Computed values

crystal & symmetry & system & theory & result & measured \\
\hline
Hg3InGa2C3 & P-62m & - & DFT-PBEsol & density 9.456 g/cm³; mean distance to the nearest neighbour 2.144 Å; lattice constant a 6.121 Å; lattice constant c 4.828 Å; mean distance from the Hg site to its 18 nearest neighbours 3.421 Å & - \\
Sr2TiMnO6 & P4/mmm & P4/mmm configuration, 67% heteroatomic pairs & DFT (LDA) & density 5.661 g/cm³; mean distance to the nearest neighbour 2.039 Å & - \\
LiAlO2 & R-3m & - & DFT-PBEsol & density 2.798 g/cm³; mean distance to the nearest neighbour 1.799 Å; lattice constant a 2.871 Å; lattice constant c 16.44 Å; mean distance from the Li site to its 2 nearest neighbours 1.757 Å & LiAlO2 (γ, P41212): density = 2.56 g/cm³ (theoretical density) \\
WHfSe4 & Pmn21 & - & rev-vdW-DF2 & density 8.389 g/cm³; mean distance to the nearest neighbour 2.591 Å; lattice constant a 3.502 Å; lattice constant b 6.074 Å; lattice constant c 12.62 Å; mean distance from the Hf site to its 6 nearest neighbours 2.645 Å & - \\
Au3Bi & Fm-3m & - & DFT-PBEsol & density 16.66 g/cm³; mean distance to the nearest neighbour 2.959 Å; lattice constant a 6.833 Å; mean distance from the Au site to its 8 nearest neighbours 2.959 Å & - \\
ordered Sn0.25Si0.75 & P3m1 & - & DFT (LDA) & density 3.699 g/cm³; mean distance to the nearest neighbour 2.402 Å; lattice constant a 3.986 Å; lattice constant c 6.621 Å; mean distance from the Sn site to its 4 nearest neighbours 2.522 Å & - \\
Sr3Hf3Al2C2 & P-4m2 & - & DFT-PBE & density 6.370 g/cm³; mean distance to the nearest neighbour 2.554 Å; lattice constant a 4.791 Å; lattice constant c 9.953 Å; mean distance from the Sr site to its first shell of neighbours 3.028 Å & - \\
KZn4AsO3 & P-6m2 & - & DFT-PBE & density 4.570 g/cm³; mean distance to the nearest neighbour 2.122 Å; lattice constant a 6.492 Å; lattice constant c 4.217 Å; mean distance from the As site to its 6 nearest neighbours 2.668 Å & - \\
HfNbSiO6 & Imm2 & - & DFT-PBE & density 7.347 g/cm³; mean distance to the nearest neighbour 1.989 Å; lattice constant a 3.649 Å; lattice constant b 4.919 Å; lattice constant c 9.958 Å; mean distance from the Si site to its 8 nearest neighbours 2.057 Å & - \\
TaHfC2 & P-6m2 & - & DFT-PBE & density 13.44 g/cm³; mean distance to the nearest neighbour 2.263 Å; lattice constant a 3.202 Å; lattice constant c 5.336 Å; mean distance from the Hf site to its 6 nearest neighbours 2.314 Å & Ta0.5Hf0.5C (alloy, rock salt, Fm-3m): density = 13.6 g/cm³ (X-ray diffraction) \\
cubic Laves phase HfW2 & - & - & DFT-r2SCAN & density 16.61 g/cm³; mean distance to the nearest neighbour 2.837 Å; lattice constant a 7.587 Å; mean distance from the W site to its 6 nearest neighbours 2.682 Å & density = 17.03 g/cm³ (Cu2Mg type), a = 7.556 Å (MgCu2 type) \\
Ru2Ge3 & P-3m1 & - & DFT-PBE & density 8.669 g/cm³; mean distance to the nearest neighbour 2.555 Å; lattice constant a 4.074 Å; lattice constant c 5.599 Å; mean distance from the Ru site to its 11 nearest neighbours 2.735 Å & Ru2Ge3 (orthorhombic Ru2Ge3 type, Pbcn): density = 9.23 g/cm³ (X-ray density) \\
Sr2PNbTe6 & P-3m1 & - & DFT-PBEsol & density 5.975 g/cm³; mean distance to the nearest neighbour 2.905 Å; lattice constant a 7.359 Å; lattice constant c 6.308 Å; mean distance from the P site to its 6 nearest neighbours 2.711 Å & - \\
PbC5 & P3m1 & - & DFT-r2SCAN & density 7.596 g/cm³; mean distance to the nearest neighbour 1.688 Å; lattice constant a 2.713 Å; lattice constant c 9.166 Å; mean distance from the Pb site to its 4 nearest neighbours 2.653 Å & - \\
cubic perovskite SrNbO3 & Pm-3m & -1% uniaxial strain along [001] & DFT-PBEsol & density 5.904 g/cm³; mean distance to the nearest neighbour 2.164 Å; shortest distance from Nb to its first shell of neighbours 1.986 Å; longest distance from Nb to its first shell of neighbours 2.011 Å; mean transverse strain 0.233 % & - \\
WSnS4 & P-6m2 & - & PBE+D3(BJ) & density 6.122 g/cm³; mean distance to the nearest neighbour 2.499 Å; lattice constant a 3.359 Å; lattice constant c 11.96 Å; mean distance from the Sn site to its 6 nearest neighbours 2.542 Å & - \\
Ba2Pd4PGe3 & P4mm & - & DFT-PBE & density 7.392 g/cm³; mean distance to the nearest neighbour 2.757 Å; lattice constant a 4.476 Å; lattice constant c 10.64 Å; mean distance from the Ge site to its 5 nearest neighbours 2.614 Å & - \\
CdZnSSe & P3m1 & - & DFT-PBE & density 4.839 g/cm³; mean distance to the nearest neighbour 2.487 Å; lattice constant a 4.092 Å; lattice constant c 6.835 Å; mean distance from the Zn site to its 4 nearest neighbours 2.462 Å & - \\
indium fluoride & R-3c & - & DFT-PBE & density 4.403 g/cm³; mean distance to the nearest neighbour 2.106 Å; lattice constant a 5.540 Å; lattice constant c 14.63 Å; mean distance from the In site to its 6 nearest neighbours 2.106 Å & density = 4.39 g/cm³ (hexagonal, 298 K), a = 5.41, c = 14.377 Å (diffraction) \\
MnSnO2Br2 & Pmm2 & - & rev-vdW-DF2 & density 5.022 g/cm³; mean distance to the nearest neighbour 2.274 Å; lattice constant a 3.574 Å; lattice constant b 3.986 Å; lattice constant c 8.482 Å; mean distance from the Sn site to its 4 nearest neighbours 2.104 Å & - \\
Mg4SeTe3 & Pmm2 & - & DFT-PBEsol & density 3.693 g/cm³; mean distance to the nearest neighbour 2.685 Å; lattice constant a 4.467 Å; lattice constant b 8.956 Å; lattice constant c 6.284 Å; mean distance from the Mg site to its 4 nearest neighbours 2.736 Å & - \\
Sr3VO4 & Pm-3m & - & DFT-PBEsol & density 5.215 g/cm³; mean distance to the nearest neighbour 2.468 Å; lattice constant a 4.936 Å; mean distance from the Sr site to its 6 nearest neighbours 2.468 Å & - \\
Gadox (gadolinium oxysulfide) & - & - & DFT-PBEsol & density 7.540 g/cm³; mean distance to the nearest neighbour 2.403 Å; lattice constant a 3.820 Å; lattice constant c 6.597 Å; mean distance from the Gd site to its 4 nearest neighbours 2.289 Å & density = 7.34 g/cm³, a = 3.851, c = 6.667 Å (hexagonal La2O3 type) \\
inverse perovskite Ca3SnO & - & uniaxially strained by +2.25% along [001] & DFT-PBE & density 3.666 g/cm³; mean distance to the nearest neighbour 2.626 Å; shortest distance from O to its first shell of neighbours 2.413 Å; longest distance from O to its first shell of neighbours 2.479 Å; mean transverse strain -0.458 % & - \\
Na2TaNbO6 & P4/mmm & - & DFT (LDA) & density 5.754 g/cm³; mean distance to the nearest neighbour 2.117 Å; lattice constant a 3.915 Å; lattice constant c 7.830 Å; mean distance from the Na site to its 12 nearest neighbours 2.768 Å & - \\
Sc5In2N7 & C2/m & C2/m configuration, 33% heteroatomic pairs & DFT-PBE & density 5.490 g/cm³; mean distance to the nearest neighbour 2.244 Å; lattice constant a 10.70 Å; lattice constant b 3.232 Å; lattice constant c 9.721 Å; β of the conventional cell 96.28 ° & - \\
Si2AlMo2N5 & R3m & - & DFT-PBEsol & density 6.550 g/cm³; mean distance to the nearest neighbour 1.961 Å; lattice constant a 2.791 Å; lattice constant c 38.90 Å; mean distance from the Al site to its 6 nearest neighbours 1.996 Å & - \\
Na3As-type sodium phosphide & - & - & DFT-r2SCAN & density 1.808 g/cm³; mean distance to the nearest neighbour 2.870 Å; lattice constant a 4.918 Å; lattice constant c 8.764 Å; mean distance from the P site to its 11 nearest neighbours 3.049 Å & density = 1.74 g/cm³, a = 4.99, c = 8.82 Å (DO18) \\
Al6N5As & Cm & - & DFT-r2SCAN & density 3.535 g/cm³; mean distance to the nearest neighbour 1.937 Å; lattice constant a 11.89 Å; lattice constant b 3.258 Å; lattice constant c 7.729 Å; β of the conventional cell 105.6 ° & - \\
HfGe3O8 & Immm & - & DFT-PBE & density 6.867 g/cm³; mean distance to the nearest neighbour 1.929 Å; lattice constant a 6.013 Å; lattice constant b 6.423 Å; lattice constant c 6.566 Å; mean distance from the Hf site to its 6 nearest neighbours 2.055 Å & - \\
TaNb2C3 & Immm & - & DFT-PBE & density 9.907 g/cm³; mean distance to the nearest neighbour 2.234 Å; lattice constant a 3.168 Å; lattice constant b 4.483 Å; lattice constant c 9.508 Å; mean distance from the Nb site to its 6 nearest neighbours 2.246 Å & - \\
Sr2SnRuO6 & I4/m & - & DFT-PBE & density 6.177 g/cm³; mean distance to the nearest neighbour 2.132 Å; lattice constant a 5.676 Å; lattice constant c 8.195 Å; mean distance from the Sn site to its 6 nearest neighbours 2.088 Å & - \\